First-principles data

Within DFT-HSE06, NaPrTe2 [Fd-3m] (remark: 4f levels left out) is found to have a theoretical bandgap energy of 1.6 eV.
Within DD-r2SCANH with spin-orbit coupling, Cu2MgSiTe4 [I-42m] is found to have a theoretical bandgap energy of 1.4 eV.
Within DFT-HSE06, ZnLa2BaO5 [I4/mcm] is found to have a theoretical bandgap energy of 4.7 eV. Measurements on it find an optical gap of 4.7 eV (roughly, from a Tauc plot for an indirect gap, at an unstated temperature, by diffuse reflectance, on a powder).
Within DFT-HSE06, SnMnTl2Se4 [I-42m] is found to have a theoretical bandgap energy of 1.0 eV.